{"formula": "Sr₄ZnIn", "sg": "P4/mmm", "case": "+2.4% strain along [001], no Poisson relaxation", "xc": "DFT-HSE06", "lowest optical phonon at the zone centre (negative if imaginary) [cm⁻¹]": 32.03}
{"formula": "AgO2", "sg": "Immm", "xc": "DFT-r2SCAN", "density of states within about 0.2 eV of the Fermi level [states/eV per atom]": 0.991, "Drude plasma energy (mean over directions) [eV]": 3.093, "resistivity times mean free path, ρλ (mean over directions) [10⁻¹⁶ Ω m²]": 11.65}
{"formula": "SnZn₄SSe₄", "sg": "R3m", "xc": "DFT-HSE06", "calculated smallest direct gap [eV]": 1.368, "hole mass (harmonic mean over directions) [m_e]": 0.444}
{"formula": "NbIrCo", "sg": "P6₃/mmc", "case": "uniaxial strain ε = +1.2% along [112̄0]", "xc": "DFT-HSE06", "density of states within about 0.2 eV of the Fermi level [states/eV per atom]": 0.516, "energy relative to the unstrained cell [meV/atom]": 2.253, "uniaxial stress, positive in tension [GPa]": 4.301}
{"formula": "SrZn₂GeP", "sg": "I4mm", "xc": "DFT (LDA)", "energy of formation [eV per atom]": -0.45}
{"formula": "r-BN", "experimental value": "BN (hexagonal (layered), P63/mmc): smallest direct gap = 6.42 eV (film, 300 K, photocurrent excitation spectroscopy)", "xc": "DD-r2SCANH", "calculated smallest direct gap [eV]": 7.255}
{"formula": "BaSr₂Ga₄O₉", "sg": "R32", "xc": "DFT-PBEsol", "mean electron mass [electron masses]": 0.25}
{"formula": "NaBiF6", "sg": "R-3", "xc": "DFT (LDA)", "calculated band gap [eV]": 2.71}
{"formula": "Mo2RuAl3", "sg": "P63/mmc", "xc": "DFT-PBEsol", "elastic constant C33 [GPa]": 360.3, "elastic constant C44 [GPa]": 104.2, "Poisson's ratio (Hill average)": 0.264, "longitudinal speed of sound in a polycrystal [km/s]": 6.843, "transverse speed of sound in a polycrystal [km/s]": 3.874, "elastic Debye temperature [K]": 528.4}
{"formula": "Sc₂PbZrO₆", "sg": "R3", "xc": "DFT-PBEsol", "remark": "without LO-TO splitting", "top optical phonon [cm⁻¹]": 659}
{"formula": "Al5P2As2Sb", "sg": "I-4m2", "xc": "PET-OMat-S (machine-learned potential)", "energy of formation [eV per atom]": -0.44}
{"formula": "GaAl4BP6", "sg": "Cm", "xc": "LC-ωPBE", "calculated smallest direct gap [eV]": 6.514}
{"formula": "ordered Mg₀.₂Zn₀.₈Te", "sg": "I4̄m2", "xc": "DFT (LDA)", "energy of formation [eV per atom]": -0.47}
{"formula": "Ge₂AsPSe₂", "sg": "P1̄", "xc": "rVV10", "highest zone-centre vibration of the computed cell [cm⁻¹]": 322.3, "energy of mixing from GeAsSe and GePSe in the C2/m structure [meV/atom]": 3.948}
{"formula": "CaO₂", "sg": "C2/c", "case": "uniaxial strain ε = +1% along [010]", "xc": "DFT-HSE06", "calculated band gap [eV]": 5.31}
{"formula": "BaPt2Li4", "sg": "I4/mmm", "xc": "DFT-PBEsol", "energy of formation [eV per atom]": -0.32}
{"formula": "SrHgSn", "sg": "P6₃mc", "case": "uniaxial strain ε = +1% along [0001]", "xc": "DFT-r2SCAN", "remark": "without LO-TO splitting", "top optical phonon [cm⁻¹]": 135}
{"formula": "La₂AsTe", "sg": "P4/mmm", "case": "cell parameters taken from La₂AsSe", "xc": "r2SCAN+D3(BJ)", "density of states within about 0.2 eV of the Fermi level [states/eV per atom]": 0.354, "mean Fermi velocity [10⁵ m/s]": 7.363}
{"formula": "ordered Sr₀.₂₅Ca₀.₇₅Se₂", "sg": "P2", "xc": "PBE0", "remark": "doubtful: it includes the strain energy of another functional's geometry", "energy of mixing from SrSe2 and CaSe2 in the C2/c structure [meV/atom]": 3.864}
{"formula": "Ta₅VN₆", "sg": "P6̄", "xc": "DFT-PBEsol", "remark": "without LO-TO splitting", "top optical phonon [cm⁻¹]": 725}
{"formula": "Sc4N2O3", "sg": "C2/m", "xc": "DD-RSH-CAM", "calculated band gap [eV]": 3.85}
{"formula": "YHfCu₂", "sg": "P4/mmm", "xc": "DFT-PBEsol", "resistivity times mean free path, ρλ (mean over directions) [10⁻¹⁶ Ω m²]": 10.61, "resistivity times mean free path, ρλ (in the basal plane) [10⁻¹⁶ Ω m²]": 9.793, "resistivity times mean free path, ρλ (along c) [10⁻¹⁶ Ω m²]": 12.74, "Poisson's ratio (Hill average)": 0.329, "longitudinal speed of sound in a polycrystal [km/s]": 4.112, "transverse speed of sound in a polycrystal [km/s]": 2.077}
{"formula": "SiGe", "sg": "R-3m", "xc": "PET-MAD-S 1.6 (machine-learned potential)", "mean lattice thermal conductivity at 300 K [W/(m K)]": 59.54, "lattice thermal conductivity across the c axis at 300 K [W/(m K)]": 64.75, "lattice thermal conductivity along the c axis at 300 K [W/(m K)]": 49.12, "mean lattice thermal conductivity at 300 K with a single isotope of each element [W/(m K)]": 67.25}
{"formula": "ordered Mg₂CuSn₀.₅Ge₀.₅", "sg": "P6̄m2", "xc": "DFT-PBEsol", "lowest optical phonon at the zone centre (negative if imaginary) [cm⁻¹]": 31.87}
{"formula": "Sc2Cu3RhSi4", "sg": "C222", "xc": "DFT-PBEsol", "density of states within about 0.4 eV of the Fermi level [states/eV per atom]": 0.437, "shear modulus (Hill average) [GPa]": 60.31, "Young's modulus (Hill average) [GPa]": 158.6, "highest zone-centre vibration of the computed cell [cm⁻¹]": 507.0, "energy of mixing from ScRh2Si2 and ScCu2Si2 in the I4/mmm structure [meV/atom]": 23.75, "Poisson's ratio (Hill average)": 0.315}
{"formula": "HfZrC", "sg": "Pmn2₁", "case": "cell parameters taken from HfTiC", "xc": "DFT-r2SCAN", "remark": "doubtful: two programs disagree under PBEsol", "Drude plasma energy (mean over directions) [eV]": 4.473}
{"formula": "YSF", "sg": "P6̄m2", "case": "cell parameters taken from YSeF", "xc": "LAK", "calculated smallest direct gap [eV]": 2.517}
{"formula": "RuPdNi2Si2", "sg": "P4mm", "xc": "MACE-MPA-0 (machine-learned potential)", "energy of formation [eV per atom]": -0.55}
{"formula": "CdNiSnSe4", "sg": "I-4", "xc": "SCAN+rVV10", "remark": "not the ground state", "volume [Å³ per atom]": 25.9}
{"formula": "Hf2CuIr", "sg": "Fm-3m", "xc": "DFT-HSE06", "remark": "doubtful", "mean Fermi velocity [10⁵ m/s]": 4.611}
{"formula": "Si₄GeC₃", "sg": "P4̄3m", "case": "under biaxial strain of +1.6% in the (001) plane, other dimensions fixed", "xc": "DFT-r2SCAN", "mean distance to the nearest neighbour [Å]": 2.015, "shortest distance from C to its first shell of neighbours [Å]": 1.986, "longest distance from C to its first shell of neighbours [Å]": 1.990}
{"formula": "Mg₄Cu₃In", "sg": "P4/mmm", "xc": "DFT-PBEsol", "lowest optical phonon at the zone centre (negative if imaginary) [cm⁻¹]": 48.39}